Cd₃SiTe (#47) was studied in WC (remark: doubtful: it includes the strain energy of another functional's geometry), where its formation energy equals 0.16 eV per atom.
Within revPBE, SrCaTi2O6 (Cmcm) is found to have a formation energy of -3.18 eV per atom.
Within SevenNet-0+D3(BJ) (machine-learned potential), HfZr₂TiO₈ (#21) (C222-ordered, unlike-pair fraction 50%) is found to have a formation energy of -3.34 eV per atom.
delta-gallium(III) oxide was studied in DFT-PBE, where its formation energy equals -1.81 eV per atom. When Ga2O3 (C2/m) is measured, the formation enthalpy is -1089 kJ/mol (298 K, Kubaschewski thermochemical tables).
Within AM05, SnSiO₄ (#216) is found to have a formation energy of -1.73 eV per atom.
PZT 50/50 (#107) was studied in WC (remark: doubtful: it includes the strain energy of another functional's geometry), where its formation energy equals -2.44 eV per atom.
SiGeO₂S₂ (#65) was studied in PBE+D3 (remark: doubtful: it includes the strain energy of another functional's geometry), where its formation energy equals -0.85 eV per atom.
Within DFT-PBE, double perovskite Cs₂AgAsCl₆ is found to have a formation energy of -1.25 eV per atom.
RbPbI₂Br (#123) was studied in DFT-PBEsol, where its formation energy equals -1.18 eV per atom.
Within DFT-PBEsol, Mg₂CdWSe₆ (#44) is found to have a formation energy of -0.41 eV per atom.
In3Ga2AlSb6 (C222) was studied in PBE+D3 (remark: doubtful: it includes the strain energy of another functional's geometry), where its formation energy equals -0.13 eV per atom.
Within DFT-PBEsol, MgZnPI (#156) is found to have a formation energy of -0.45 eV per atom.
Within PBE+U, InCr3O6 (R3) is found to have a formation energy of -2.23 eV per atom.
Within DFT-PBE, TiPtS4 (P3m1) (remark: doubtful: it includes the strain energy of another functional's geometry) is found to have a formation energy of -0.79 eV per atom.
Ge6SSe2Te3 (C2) was studied in PW91 (remark: doubtful: it includes the strain energy of another functional's geometry), where its formation energy equals -0.15 eV per atom.
ruthenium disulphide (#58) was studied in DFT-PBE (remark: doubtful: it includes the strain energy of another functional's geometry), where its formation energy equals -0.53 eV per atom. As measured, RuS2 (Pa-3) has a formation enthalpy of -47 kcal/mol (298 K).
ilmenite-type cadmium metastannate was studied in DFT-PBEsol (remark: doubtful: it includes the strain energy of another functional's geometry), where its formation energy equals -1.55 eV per atom.
Within AM05, Sc₂O₂Se (#139) is found to have a formation energy of -3.00 eV per atom.
SbGa5As6 (P31m) was studied in RPBE (remark: doubtful: it includes the strain energy of another functional's geometry), where its formation energy equals -0.15 eV per atom.
Within LAK, InGa₃O₆ (#8) (remark: doubtful: it includes the strain energy of another functional's geometry) is found to have a formation energy of -2.05 eV per atom.
KCNSe (Pbcm) was studied in DFT-r2SCAN, where its formation energy equals -0.45 eV per atom.
Within DFT-PBE, NiWMoAl (#216) is found to have a formation energy of 0.07 eV per atom.
Within DFT-r2SCAN, Ti₄Mo₂AlSn (#166) (remark: doubtful: it includes the strain energy of another functional's geometry) is found to have a formation energy of -0.33 eV per atom.
ZrWZn6 (P4/mmm) was studied in PET-OMat-S (machine-learned potential), where its formation energy equals -0.07 eV per atom.
Within DFT-PBE, Sn₄S₅Se₃ (#160) (remark: doubtful: it includes the strain energy of another functional's geometry) is found to have a formation energy of -0.33 eV per atom.
Within rev-vdW-DF2, W₃MoO₈ (#44) is found to have a formation energy of -2.08 eV per atom.
Within PET-MAD-S 1.6 (machine-learned potential), In₄AlN₂Sb₃ (#160) is found to have a formation energy of 0.14 eV per atom.
Within DFT-PBE, CoSi2 (P6/mmm) is found to have a formation energy of 0.31 eV per atom. In the lab, CoSi2 (Fm-3m) shows a formation enthalpy of -24.6 kcal/mol (298 K).
Within DFT-PBE, Ga₃PAs₂ (#156) is found to have a formation energy of -0.36 eV per atom.
Sr₂NbZrO₆ (#87) was studied in optB88-vdW (remark: doubtful: it includes the strain energy of another functional's geometry), where its formation energy equals -3.56 eV per atom.
Within DFT-PBE, strontium stannate (#127) is found to have a formation energy of -2.20 eV per atom.
LuAP (#8) was studied in DFT-r2SCAN, where its formation energy equals -3.39 eV per atom.